compound  space group  case  functional  remark  result  observed
TiMoS2Te2  P3m1, no. 156  -  hybrid DFT (HSE06)  doubtful: it includes the strain energy of another functional's geometry  formation energy -0.8 eV/atom  -
BaCaSi4  P6/mmm  1 + 1 superlattice  RPA@r2SCAN  -  formation energy -0.3 eV/atom  -
Mo3Mg  Pm-3n, no. 223  -  DFT-PBEsol  -  volume 15 Å³/atom  -
KRbGd2Se2S2  Pm  2 + 2 superlattice  LC-ωPBE  -  largest spin moment on one atom 6.992 μB  -
zircon-type ScVO4  I41/amd  -  hybrid DFT (HSE06)  -  volume 12 Å³/atom  volume 11.72 Å³/atom (diffraction)
ZrTiSi  P4/nmm, no. 129  superlattice with 1/1 periodicity  DFT (LDA)  -  formation energy -0.5 eV/atom  -
ZrNbVMn  P4/mmm  1 + 1 superlattice  BEEF-vdW  -  volume 16 Å³/atom  -
Ti4Ag  I4/mmm  -  DFT-PBEsol  -  formation energy 0.0 eV/atom  -
CsSbTe2  R3m, no. 160  -  RPA@r2SCAN  -  formation energy -0.6 eV/atom  -
Nb2NiPtGe2  Pmc21, no. 26  superlattice with 1/1 periodicity  DFT (r2SCAN)  -  mean distance from Pt to its 4 nearest neighbours 2.489 Å  -
tantalum diselenide  -  atomically thin sheet, two stacked monolayers, same orientation, selenium above deeper-lying selenium  vdW-DF3-opt2  -  density of states within about 0.2 eV of the Fermi level 0.577 states/eV per atom  -
Ga4P2SbAs  Pm, no. 6  superlattice with 2/2 periodicity  PET-OMAD-S (machine-learned potential)  -  shear modulus (Hill average) 37.17 GPa; Young's modulus (Hill average) 93.93 GPa; Poisson's ratio (Hill average) 0.264; Vickers hardness (empirical estimate) 5.612 GPa; longitudinal speed of sound in a polycrystal 4.847 km/s; transverse speed of sound in a polycrystal 2.747 km/s  -